According to r²SCAN+rVV10 with the gap of HSE06, with independent particles, calcium bismuth oxide (Ca2Bi10O17) (P1) has an imaginary part of the film's refractive index at 633 nm of 0.00 and a thin-film refractive index (n) at λ = 633 nm of 2.39.

According to r²SCAN+rVV10, the (01-18) facet of thorium zinc telluride (Th2Zn2Te) (R-3m) has a work function Φ of 3.7 eV.

At the r²SCAN level, calcium vanadium nitride (Ca3VN3) (Cmcm) shows a V/N of 16 Å3/atom. Experimentally, it has a volume of 16.04 Å³/atom (diffraction).

At the r²SCAN level, calcium aluminum phosphide (CaAl2P2) (P63/mmc) shows a magnetic moment of 0.0 Bohr magnetons per atom.

At the Boltzmann equation in PET-OMat, on a structure that the potential relaxed and DFT didn't level, TbSCl (P21/c) (temperature: 300) shows a relative coherence contribution to the lattice thermal conductivity at 300 K (BTE, machine-learned potential) of 9.00 %, a four-phonon scattering fraction for heat-carrying phonons at 300 K (BTE, MLIP) of 8.0 %, a mean free path above which phonons carry half of the heat at 300 K (Boltzmann transport, machine-learned potential) of 12.3 nm, a 300 K lattice thermal conductivity (LTC) along a from the Peierls–Boltzmann equation using a machine-learned potential of 1.49 W m⁻¹ K⁻¹, a lattice thermal conductivity κ_b at 300 K from BTE calculations with an ML potential of 1.96 W m⁻¹ K⁻¹ and a lattice thermal conductivity along the c axis at 300 K (BTE, MLIP) of 2.66 W m⁻¹ K⁻¹.

At the r²SCAN level, thorium cobalt boride (Th2Co6B) (Fm-3m) shows a magnetic moment of 0.3 Bohr magnetons per atom.

According to r²SCAN+U, CoPtAsO6 (P-31c) has a modulus of elasticity in shear of 83 GPa and a Young's modulus of 213 GPa.

According to Boltzmann equation in r²SCAN+U, vanadium fluoride (V2F7) (C2/c) has a mean phonon Γ/ω at 300 K (r2SCAN+U BTE) of 8.90 %.